First-principles data

vdW-DF3-opt2 run on YbPO4 [I41/amd] finished: a = 6.844 angstrom, length of lattice vector c = 6.029 angstrom [observed: a = 6.824, c = 5.98 Å (zircon)]
r2SCAN run on C14 ScFe2 [P63/mmc] finished: a = 4.984 angstrom, length of lattice vector c = 8.129 angstrom [observed: a = 4.974, c = 8.135 Å (300 K, powder XRD)]
LDA run on PbCu2O2 [C2/c] finished: a = 7.955 angstrom, b-axis lattice constant = 8.052 angstrom, length of lattice vector c = 5.990 angstrom, beta = 133.35 ° [observed: a = 8.223, b = 8.289, c = 6.015 Å (diffraction, on the paper's own axes)]
RPBE run on Ca4GdO(BO3)3 [Cm] finished: a = 8.237 angstrom, b-axis lattice constant = 16.364 angstrom, length of lattice vector c = 3.626 angstrom, beta = 101.41 ° [observed: a = 8.105, b = 16.032, c = 3.56 Å (295 K, powder XRD, on the paper's own axes)]
PBE0 run on gamma'-MoC finished: a = 3.000 angstrom, length of lattice vector c = 10.491 angstrom [observed: a = 2.932, c = 10.97 Å (γ′, hexagonal, x-ray diffraction)]
PBE+D3 run on Pb2Nb2O3(SeO3)4 [C2/c] finished: a = 26.755 angstrom, b-axis lattice constant = 7.049 angstrom, length of lattice vector c = 7.733 angstrom, beta = 94.08 °
r2SCAN0 run on rock-salt CeS finished: a = 5.805 angstrom [observed: a = 5.78 Å (NaCl type)]
LDA run on Sr2YNbO6 [P21/c] finished: a = 5.712 angstrom, b-axis lattice constant = 5.813 angstrom, length of lattice vector c = 9.906 angstrom, beta = 124.98 °
rVV10 run on Mn3Sn [P63/mmc] finished: a = 5.462 angstrom, length of lattice vector c = 4.354 angstrom [observed: a = 5.66, c = 4.52 Å (Ni3Sn (D0_19) type, single-phase alloy near 21.4 at.% Sn, X-ray diffraction)]
HSE06+D3 run on D019 YAl3 [P63/mmc] finished: a = 6.113 angstrom, length of lattice vector c = 4.588 angstrom [observed: a = 6.299, c = 4.584 Å (hexagonal, low-temperature)]
rev-vdW-DF2 run on covellite CuS [P63/mmc] finished: a = 3.789 angstrom, length of lattice vector c = 16.405 angstrom [observed: a = 3.792, c = 16.34 Å (covellite, 298 K, X-ray diffraction)]
PBEsol run on LiAlSi2O6 [C2/c] finished: a = 9.527 angstrom, b-axis lattice constant = 8.394 angstrom, length of lattice vector c = 5.231 angstrom, beta = 110.45 ° [observed: a = 9.474, b = 8.39, c = 5.219 Å (powder, 295 K, X-ray diffraction, on the paper's own axes)]
r2SCANh run on In6S7 [P21/m] finished: a = 9.151 angstrom, b-axis lattice constant = 3.899 angstrom, length of lattice vector c = 17.374 angstrom, beta = 101.93 ° [observed: a = 9.088 Å (on the paper's own axes)]
r2SCAN0 run on LaPdBi [F-43m] finished: a = 6.899 angstrom [observed: a = 6.82 Å]
BLYP run on hematite (Fe2O3) finished: a = 5.059 angstrom, length of lattice vector c = 14.050 angstrom [observed: a = 5.03, c = 13.76 Å (hematite, powder, natural mineral in iron ore, XRD Rietveld refinement)]
rVV10 run on BiTeI [P3m1] finished: a = 4.444 angstrom, length of lattice vector c = 6.907 angstrom [observed: a = 4.31, c = 6.83 Å (CdI2 type (C6))]
LDA run on B20 FeGe [P213] finished: a = 4.537 angstrom [observed: a = 4.7 Å (cubic B20)]
r2SCAN+rVV10 run on α-V2O5 finished: a = 3.535 angstrom, b-axis lattice constant = 11.564 angstrom, length of lattice vector c = 4.222 angstrom [observed: a = 11.51, c = 4.37 Å (single crystal, on the paper's own axes)]
MS2 run on AlCl3 [C2/m] finished: a = 5.958 angstrom, b-axis lattice constant = 10.318 angstrom, length of lattice vector c = 6.569 angstrom, beta = 106.90 ° [observed: a = 5.914, b = 10.234, c = 6.148 Å (diffraction structure refinement, on the paper's own axes)]
optB88-vdW run on CeCo3B2 [P6/mmm] finished: a = 5.045 angstrom, length of lattice vector c = 3.019 angstrom [observed: a = 5.057 Å (298 K)]
r2SCAN+D4 run on cotunnite-type BaH2 finished: a = 6.754 angstrom, b-axis lattice constant = 4.133 angstrom, length of lattice vector c = 7.817 angstrom [observed: a = 6.81, b = 4.168, c = 7.87 Å (powder X-ray diffraction, on the paper's own axes)]
SCAN run on rhombohedral V2O3 finished: a = 4.987 angstrom, length of lattice vector c = 13.924 angstrom [observed: a = 4.955 Å (corundum)]
revPBE+D3 run on alpha-SnSe [Pnma] finished: a = 11.401 angstrom, b-axis lattice constant = 4.152 angstrom, length of lattice vector c = 4.320 angstrom [observed: a = 11.48, b = 4.15, c = 4.43 Å (orthorhombic Pnma layered, ceramic, 300 K, Pnma setting, XRD, on the paper's own axes)]
vdW-DF2 run on Ba2GdInSe5 [Cmc21] finished: a = 4.427 angstrom, b-axis lattice constant = 19.655 angstrom, length of lattice vector c = 13.777 angstrom [observed: a = 4.269, b = 18.79, c = 13.269 Å (153 K, diffraction, on the paper's own axes)]